DFT results

We ran r²SCAN on GaSi2Zr (space group Pmma) and found that its volume is 18.1 Å³/atom.

We ran r²SCAN on Ta7C (space group C2/m) and found that its volume is 16.5 Å³/atom.

When CuNbO5Zr (space group P2_1/c) (nonmagnetic calculation) is calculated with r²SCAN+rVV10, the volume is 11.9 Å³/atom.

In experiments on AgBr (Fm-3m), the volume is 24.04 Å³/atom (diffraction). When wurtzite AgBr is calculated with r²SCAN, the volume is 30.5 Å³/atom.

We ran r²SCAN on CaI4Li4Se (space group I4/mmm) and found that its volume is 27.5 Å³/atom.

We ran r²SCAN+U on Al2O6RuV (space group P6_3/mmc) and found that its volume is 9.9 Å³/atom.

We ran r²SCAN+rVV10 on GeTa2Te6 (space group P-1) and found that its volume is 29.1 Å³/atom.

We ran r²SCAN on Ga2LiNi (space group Fm-3m) and found that its volume is 12.4 Å³/atom.

When Fe2(S2)(SO4)2·22H2O (space group P-1) is calculated with HSE06+D3, the volume is 9.4 Å³/atom.

When FeRuSi (space group Pnma) is calculated with GGA-PBEsol, the volume is 11.7 Å³/atom.

We ran r²SCAN+rVV10 on HfNiS3 (space group R-3m) and found that its volume is 19.8 Å³/atom.

In experiments on Cu5Y (P6/mmm), the volume is 14.76 Å³/atom (diffraction). When CaCu5-type Cu5Y is calculated with r²SCAN, the volume is 14.5 Å³/atom.